Compound & Symmetry & measured & Theory & Result \\
\hline
W$_3$O$_5$ (tungsten oxide) & P$\bar{3}$m1, no. 164 & - & r2SCAN & calculated band gap 0.11 eV \\
YAl$_3$S$_6$ (yttrium aluminum sulfide) & P2, no. 3 & - & r2SCAN+rVV10 & atomic volume 22.0 Å³/atom \\
RuNb$_2$O$_6$ (ruthenium niobium oxide) & P2$_1$2$_1$2$_1$, no. 19 & - & r2SCAN & magnetization M 0.00 Bohr magnetons per atom \\
CoF$_3$ (cobalt fluoride) & Pnma, no. 62 & CoF3 (R-3c): volume = 12.09 Å³/atom (diffraction) & r2SCAN+U & atomic volume 12.3 Å³/atom \\